Calculated properties

Formula; Symmetry; Case; Functional; Result; experiment
SnSi4; R3m; -2.4% biaxial strain in the (0001) plane; optB86b-vdW; calculated energy gap 0.0 eV; -
rhombohedral BaHgO2; No. 166; +0.8% uniaxial strain along [1-100]; DFT-PBE; "a-axis length 4.228 Å; c lattice constant 19.59 Å; ρ 6.112 g/cm3; mean NN distance 2.184 Å; minimum distance from Hg to its nearest neighbors 1.998 Å; longest Hg–neighbour distance in the first coordination sphere 1.998 Å"; unstrained BaHgO2 (R-3m): a = 4.099, c = 19.355 Å (powder, diffraction)
ruthenium metal (Ru); -; -1% biaxial strain in the (0001) plane; GFN1-xTB (tight binding); "E_strain 4.506 meV/atom; mean in-plane stress σ_∥ (positive = tensile) -5.230 GPa"; -
cubic lithium zinc nitride (LiZnN); No. 215; -; DFT-PBE; volume per atom 10 Å³ per atom; LiZnN (F-43m): volume 9.67 Å³/atom (diffraction)
TiZrTe4; P2/m; -; rev-vdW-DF2; formation energy per atom -0.8 eV atom⁻¹; -
antifluorite magnesium germanide; No. 225; -; AM05; volume per atom 22 Å³ per atom; -
cubic Cs2PbF6; No. 225; on the lattice of Cs2GeF6; DFT-PBE; B_0 19 GPa; -
CdHgSe2; P-4m2; -0.5% biaxial strain in the (001) plane; Stillinger-Weber (force field); lowest optical phonon frequency at Γ (imaginary shown as negative) 82.40 cm^-1; -